rVV10 gives MgGeO2 (P4/nmm) (remark: without LO-TO splitting) a highest zone-center phonon of 649 cm⁻¹.
In the lab, InAgTe2 (I-42d) shows a highest zone-centre phonon of 168 cm⁻¹ (far-infrared reflectivity). PET-OMat-S (machine-learned potential) predicts that chalcopyrite InAgTe2 (remark: without LO-TO splitting) has a highest zone-center phonon of 153 cm⁻¹.
DFT (PBE) predicts that Rh3YC (Pm-3m) (ε_[111] = -1.5%, uniaxial) (remark: without LO-TO splitting) has a highest zone-center phonon of 339 cm⁻¹.
MACE-MPA-0 (machine-learned potential) gives Au7Ta (Im-3m) (remark: without LO-TO splitting) a highest zone-center phonon of 140 cm⁻¹.
DFT (PBEsol) predicts that ordered In0.75Al0.25P (P-4m2) (in the unit cell of Ga3AlP4) (remark: without LO-TO splitting) has a highest zone-center phonon of 530 cm⁻¹.
Experiment gives unstrained InGaP2 (alloy, F-43m) a highest zone-centre phonon of 372 cm⁻¹ (infrared transmission). PBE+D3(BJ) gives CuPt-ordered InGaP2 (R3m) (+1.5% biaxial strain in the (0001) plane) (remark: without LO-TO splitting) a highest zone-center phonon of 350 cm⁻¹.
Measurements on unstrained NaCl (cubic, Fm-3m) find a zone-centre TO phonon of 164 cm⁻¹. DFT (PBE) gives NaCl (Fm-3m) (on the lattice of NaBr) (remark: doubtful; without LO-TO splitting) a highest zone-center phonon of 100 cm⁻¹.
MACE-MPA-0 (machine-learned potential) predicts that Fe3Pt5 (Pm) (remark: without LO-TO splitting) has a highest zone-center phonon of 258 cm⁻¹.